Computed values

SrPbSn2O6 in I-42m, no. 121, -1.5% uniaxial strain along [110] by PBE -> mean electron effective mass 0.44 electron masses
NaFeAs in P4/nmm, no. 129, -1.2% biaxial strain in the (001) plane by MACE-MPA-0 (machine-learned potential) -> volume 16.5 Å³ per atom
TaC in P3m1, no. 156 by PBEsol -> density 11.67 g/cm³, mean distance to the nearest neighbour 2.068 Å, lattice constant a 3.439 Å, lattice constant c 13.41 Å, mean distance from the Ta site to its 4 nearest neighbours 2.076 Å [measured: TaC (cubic, Fm-3m): density 14.5 g/cm³ (293 K)]
ZrSn3S4Se4 in P3m1, no. 156, +2.4% biaxial strain in the (0001) plane by LAK -> calculated band gap 0.87 eV
TaWMo2Se8 in P3m1 by PBE+D3(BJ) -> volume 20.2 Å³ per atom
TaPtTe4 in P2/m, no. 10 by PBE (remark: doubtful: it includes the strain energy of another functional's geometry) -> formation energy -0.22 eV per atom
Ta2CrC2 in R-3m, no. 166, spins alternating (11-20) planes by PW91 -> net magnetic moment 0.00 μB per atom
AgNiAsCl in R3m, no. 160 by LDA -> mean Fermi velocity 3.132 10⁵ m/s
CdIn2SnO6 in P-6m2, no. 187 by PBE+D3(BJ) -> volume 14.1 Å³ per atom
Al2O3 in P-4m2, no. 115 by AM05+U -> calculated smallest direct gap 0.416 eV [measured: Al2O3 (R-3c): band gap 9.0 eV]
Y2TaNbO8 in C2, no. 5, +3% uniaxial strain along [010], other dimensions held by HSE06@PBE -> calculated band gap 5.67 eV
As8Te9 in R-3m, no. 166, -0.5% biaxial strain in the (0001) plane by PBE+D4 -> density of states within about 0.4 eV of the Fermi level 0.182 states/eV per atom
Ti3VSi4 in Pm, at 10 GPa by PBEsol -> volume 13.3 Å³ per atom
Sn2LaTaO6 in Pmm2, no. 25 by PBE (remark: doubtful: it includes the strain energy of another functional's geometry) -> formation energy -2.24 eV per atom
Br2Cl3F3 in Cm, no. 8, -1.2% uniaxial strain along [010] by PBE+D3(BJ) (remark: doubtful) -> hole mass (harmonic mean over directions) 3.541 m_e
ordered GaSe0.5S0.5, free-standing 2D crystal, +1% uniaxial strain along a shortest lattice vector by HSE06 -> calculated band gap 2.86 eV